formula & symmetry & system & method & remark & result & measured \\
\hline
LaMnO3 & Pnma & +1.6% biaxial strain in the (001) plane, other dimensions held & DFT-r2SCAN & - & density of states within about 0.4 eV of the Fermi level 0.117 states/eV per atom; spin polarisation near the Fermi level 100 %; largest spin moment on one atom 3.791 μB; energy relative to the unstrained cell 6.067 meV/atom; mean in-plane stress, positive in tension 5.453 GPa & unstrained LaMnO3 (perovskite, Pnma): ordered moment = 3.9 μB (for Mn) \\
alpha-quartz GeO2 & - & - & rigid-ion Morse (force field) & - & volume 16.6 Å³/atom & volume = 13.53 Å³/atom (diffraction) \\
In2ScAlN4 & No. 160 & -0.5% biaxial strain in the (0001) plane & DFT-PBEsol & - & lattice constant a 3.147 Å; lattice constant c 31.00 Å; density 6.698 g/cm³; mean distance to the nearest neighbour 2.204 Å; shortest distance from Al to its first shell of neighbours 2.118 Å; longest distance from Al to its first shell of neighbours 2.138 Å & - \\
Tl2CdSnTe4 & No. 121 & -1.5% uniaxial strain along [110] & DFT-PBE & - & calculated band gap 0.37 eV & - \\
In2S3 & No. 166 & +0.75% biaxial strain in the (0001) plane & r2SCAN+rVV10 & - & lowest optical phonon at the zone centre (negative if imaginary) -88.55 cm⁻¹ & - \\
stannite Cu2ZnGeS4 & No. 121 & on the lattice of Cu2ZnSnS4 & DFT-PBEsol & - & shear modulus (Hill average) 35.45 GPa; Young's modulus (Hill average) 89.28 GPa; elastic constant C11 92.26 GPa; elastic constant C12 46.41 GPa; elastic constant C13 46.75 GPa & - \\
PdNiAg2Sn4 & No. 164 & - & DFT-PBEsol & - & density 8.818 g/cm³; mean distance to the nearest neighbour 2.660 Å; lattice constant a 4.125 Å; lattice constant c 10.93 Å; mean distance from the Ag site to its 8 nearest neighbours 2.812 Å & - \\
antiperovskite Ti3InN & - & - & SevenNet-l3i5 (machine-learned potential) & - & volume 14.8 Å³/atom & - \\
B3N2P & Amm2 & - & MACE-MPA-0+D3(BJ) (machine-learned potential) & without LO-TO splitting & highest zone-center phonon frequency 1555 cm-1 & - \\
GeSi2O6 & No. 21 & - & DFT-PBEsol & - & longest distance from Ge to its first shell of neighbours 1.730 Å & - \\
InGa2PBi2 & No. 119 & - & DFT-PBEsol & - & formation energy 0.03 eV/atom & - \\
MgO & No. 123 & - & rev-vdW-DF2 & - & volume 16.1 Å³/atom & MgO (Fm-3m): volume = 9.33 Å³/atom (298 K, diffraction) \\